Calculated properties

r2SCAN gives Fe3Sn (P63/mmc, hexagonal) (-0.5% biaxial strain parallel to (10-10)) a volume of 14 Å³/atom. When unstrained Fe3Sn (P63/mmc) is measured, the volume is 13.98 Å³/atom (diffraction).
GFN1-xTB (tight binding) predicts that TaMo3Se8 (P-6m2) (+1.6% biaxial strain in the (0001) plane) (remark: doubtful: it relaxed to a cell whose proportions differ from the given one's by over 8%) has a density of states within about 0.4 eV of the Fermi level of 0.340 states/eV per atom, an energy relative to the unstrained cell of 5.085 meV/atom and a mean in-plane stress, positive in tension of 2.439 GPa.
r2SCAN+SOC gives Ta2In2C (R-3m, rhombohedral) a volume of 17 Å³/atom.
rev-vdW-DF2 predicts that CuC2N3 (Cmcm, orthorhombic) (sheared by +3.6% between the [001] and [100] axes) has a median energy of the optical transitions of 5.019 eV, an energy relative to the unstrained cell of 0.015 meV/atom and a shear stress of 0.011 GPa.
rVV10 predicts that SnReSSe3 (Pm, monoclinic) has a density of states within about 0.2 eV of the Fermi level of 0.491 states/eV per atom, a spin polarisation near the Fermi level of 38.81 % and a largest spin moment on one atom of 0.802 μB.
MS-B86bl predicts that Cu5Ag5Sn2 (Pmmm, orthorhombic) has a density of states within about 0.4 eV of the Fermi level of 0.279 states/eV per atom.
PBEsol gives FeCo7 (P4/mmm, tetragonal) a density of states within about 0.2 eV of the Fermi level of 1.058 states/eV per atom, a spin polarisation near the Fermi level of -67.49 %, a largest spin moment on one atom of 2.497 μB and an energy relative to the Fm-3m structure of 1.47 meV/atom.
r2SCAN predicts that TlSiP (R3m, rhombohedral) has an elastic constant C44 of 31.36 GPa, a Poisson's ratio (Hill average) of 0.259, a longitudinal speed of sound in a polycrystal of 4.385 km/s, a transverse speed of sound in a polycrystal of 2.502 km/s and an elastic Debye temperature of 284.3 K.
PBEsol predicts that Ti2RuNiBi2 (I-42d, tetragonal) ((001)-plane biaxial strain: +1.6%, cell clamped out of plane) has a hole mass (harmonic mean over directions) of 0.695 m_e, an energy relative to the unstrained cell of 8.774 meV/atom and a mean in-plane stress, positive in tension of 4.455 GPa.
MACE-MPA-0 (machine-learned potential) gives RuFeCoGa (F-43m, cubic) a lowest optical phonon at the zone centre (negative if imaginary) of 189.7 cm⁻¹.
MACE-MPA-0 (machine-learned potential) predicts that Pb3ZrTiRuO9 (Amm2) (+2.4% biaxial strain in the (100) plane, other dimensions held) has an energy relative to the unstrained cell of 10.53 meV/atom and a mean in-plane stress, positive in tension of 4.693 GPa.
r2SCAN gives IrNi5 (P-62m, hexagonal) a density of states within about 0.2 eV of the Fermi level of 1.218 states/eV per atom, a spin polarisation near the Fermi level of -73.63 %, a largest spin moment on one atom of 0.856 μB and an orbital moment of the most magnetic element of 0.102 μB.